First-principles data

[the study of doping limits (r²SCAN+rVV10, against HSE06's band edges)] Na2Zn2S3 in P21/c: n-type pinning energy below the CBM = 1.11 eV
[r2SCAN] Cs4ZnO3 in P21/c: D_calc = 5.05 g/cm³, E_compound − E_competing phases = -24 meV per atom, atomisation energy per atom = 2.93 eV/atom
[r²SCAN+rVV10] ZnMnO3 in R-3: formation energy from the elements = -1.95 eV/atom
[r²SCAN+rVV10] Cd1 Cu2 Ge1 S1 Te3 in Cm, (021) face (remark: may be polar): surface energy γ = 0.52 J m⁻²
[HSE06] Gd2ZrO5 in Pnma: calculated VBM–CBM gap = 4.56 eV
[HSE06+D3] Cu2SiS3 in Cmc21: calculated smallest direct band-gap energy Eg,dir = 2.75 eV, D_calc = 4.08 g/cm³, E_compound − E_competing phases = -32 meV per atom [experimental value: density 3.81 g/cm³ (high-temperature form); Cu2SiS3 (Cc): band gap 2.56 eV (powder)]
[a hydrogen-like model (on r²SCAN's band mass)] Cd5 O6 Zn1 in C2/m, phosphorus at an interstitial site (remark: a hydrogen-like estimate): position of the defect's donor level below E_CBM = 0.00 eV, deepest defect transition level, from the nearer of the VBM and CBM = 0.10 eV
[r2SCAN] RuAl6 in Cmcm: total magnetic moment per atom = 0.00 Bohr magnetons per atom
[r2SCAN] La8 Pt17 Sb14 in I4cm, (101) face (remark: on the PtSb side of (101), S next to La and Pt, H to Pt): adsorption energy ΔE_ads of H₂S dissociated into neighboring fragments, calculated with r2SCAN = -1.74 eV
[r²SCAN+rVV10] Mn5 Ni8 Sn3 in R3̄m: bulk modulus = 156 GPa
[HSE06] Ge1 Se4 Zn2 in I4̄2m: volume = 25.0 Å³ per atom
[vdW-DF3-opt2] Bi1 O1 S1 in I4/mmm: D_calc = 7.53 g/cm³, E_compound − E_competing phases = 39 meV per atom
[r2SCAN] C2 Ga1 Ti3 in P6₃/mmc, neutral gallium vacancy: change in net magnetic moment per vacancy = 0.00 μB
[r2SCAN] Ag2 O6 Te1 Ti1 in R3: D_calc = 6.15 g/cm³, E_compound − E_competing phases = -3 meV per atom, atomisation energy per atom = 4.45 eV/atom
[r²SCAN+rVV10] perovskite CaNbO₃, (001) face: surface energy γ = 1.57 J m⁻²
[r²SCAN+U+rVV10] InVTe2O8 in P21/c: total magnetic moment per atom = 0.00 Bohr magnetons per atom
[r2SCAN] O6 V1 Y3 in Cmc2₁: G-modulus = 63 GPa, Young's modulus = 165 GPa
[the study of doping limits (r²SCAN+rVV10, against HSE06's band edges)] Hg1 Te4 Zn3 in Pmn2₁: n-type pinning energy below the CBM = 0.471 eV, p-type dopability limit above the valence band edge = -0.59 eV
[r2SCAN] Bi1 Na3 O4 in P2/c, (101̄) face: surface energy γ = 0.62 J m⁻²
[r²SCAN+rVV10] orthorhombic BiSbSe3 in Pnma: D_calc = 6.67 g/cm³, E_compound − E_competing phases = 10 meV per atom, atomisation energy per atom = 3.04 eV/atom
[r2SCAN] C1 Sb1 Sc2 in P6₃/mmc, (101̄0) face: surface energy γ = 1.09 J m⁻²
[r²SCAN+U+rVV10] pyrophanite (manganese metatitanate), (0001) face: ionization potential (IP) = 4.62 eV
[r2SCAN] Cr1 K3 Mn1 O8 in R3m, (112̄0) face, no spin: surface energy γ = 0.31 J m⁻²
[r²SCAN+rVV10] CaAl2O4 in P21: D_calc = 2.98 g/cm³, E_compound − E_competing phases = 36 meV per atom, atomisation energy per atom = 6.36 eV/atom [experimental value: CaAl2O4 (P21/c): density 2.98 g/cm³ (printed as relative density)]
[r²SCAN+rVV10] Ge3TeSe2 in P3m1: formation energy from the elements = -0.13 eV/atom
[HSE06] Cd3 Cl1 F5 in P2/m: calculated smallest direct band-gap energy Eg,dir = 4.35 eV
[the study of adsorption in BEEF-vdW (on RPBE's structures)] Heusler Co₂ZnGe, (110) face: standard deviation of the hydrogen adsorption energy over the BEEF-vdW ensemble = 0.09 eV, σ(E_ads) of CO from the BEEF-vdW ensemble = 0.14 eV, BEEF-vdW ensemble uncertainty in the adsorption energy difference between H and CO = 0.09 eV
[r2SCAN] S31 Se1 Sn16 in R3m, (011̄2) face: surface energy γ = 0.43 J m⁻²
[r²SCANh] MgTeO4 in P21/c: calculated smallest direct band-gap energy Eg,dir = 3.23 eV, D_calc = 5.42 g/cm³, E_compound − E_competing phases = -53 meV per atom
[r²SCAN+rVV10] La4Au2O in Fd-3m: G-modulus = 24 GPa, Young's modulus = 65 GPa
[r2SCAN] Fe3GeTe2 in P63/mmc: elongation of the equilibrium crystal shape = 1
[r2SCAN] In1 Nb2 in I4/mmm: volume = 19.4 Å³ per atom